* Sr2PdHgO4 (P4/mmm): LDA volume 16.5 Å³/atom
* Si3GeO8 (C2/m): PBEsol volume 8.2 Å³/atom
* Rb4GaVF12 (P-3m1), uniaxial [0001] strain of -3%: r²SCAN+D3(BJ) volume 15.7 Å³/atom
* FeHg13 (C2/m): PBEsol volume 23.1 Å³/atom
* In2Ga2SiO8 (C2/m): SevenNet-0 (machine-learned potential) volume 12.5 Å³/atom
* tetragonal thallium indium ditelluride (I4/mcm): PBE volume 34.8 Å³/atom [observed: volume 32.38 Å³/atom (diffraction)]
* HfVSn2S8 (C2/m): PBEsol volume 21.8 Å³/atom
* cubic perovskite PZO: CHGNet 0.3.0 (machine-learned potential) volume 14.9 Å³/atom [observed: PbZrO3 (Pbam): volume 14.27 Å³/atom (100 K, diffraction)]
* AgMnO2 (P6_3/mmc): PBE volume 12.7 Å³/atom
* silver indium sulfide (AgInS2) (R3m): PBEsol volume 21.4 Å³/atom [observed: AgInS2 (R-3m): volume 19.76 Å³/atom (diffraction)]
* Cu4OS (P-43m), uniaxial [111] strain of +2%: PBEsol volume 15.6 Å³/atom
* Pt2CuAl (I-4m2): PET-MAD-S 1.6 (machine-learned potential) volume 14.1 Å³/atom
* rock-salt cadmium telluride: PBEsol volume 26.9 Å³/atom [observed: CdTe (F-43m): volume 34.01 Å³/atom (diffraction)]
* skutterudite iridium triantimonide, uniaxial [111] strain of -0.8%: PBEsol volume 24.9 Å³/atom [observed: unstrained IrSb3 (Im-3): volume 24.73 Å³/atom (diffraction)]
* CaMnC2O6 (R-3): LDA+U volume 10.6 Å³/atom
* In4YAl3N8 (Cm): SCAN volume 13.7 Å³/atom
* cristobalite-type aluminium phosphate (I-4): PBE volume 16.1 Å³/atom [observed: AlPO4 (P3121): volume 12.86 Å³/atom (diffraction)]
* Zn2Sn2P3As (C2), under biaxial strain of +1% in the (010) plane: PBE volume 24.5 Å³/atom
* Al2AsP (P-6m2): PBE+D3(BJ) volume 24.3 Å³/atom
* vacancy-ordered double perovskite Cs2SnCl6 (Fm-3m): PW91 volume 34.1 Å³/atom [observed: volume 30.97 Å³/atom (diffraction)]
* CsLuS2 (R-3m): revTPSS volume 25.5 Å³/atom
* W2SSe3 (P3m1), uniaxial [1-100] strain of -1%: PET-OMat-S+D3(BJ) (machine-learned potential) volume 19.2 Å³/atom
* SnSi4C5 (P3m1), under biaxial strain of -2.4% in the (0001) plane: PBE volume 11.2 Å³/atom
* Ag5HgSbO6 (P-31c), -3.6% biaxial strain in the (11-20) plane: PBE volume 14.7 Å³/atom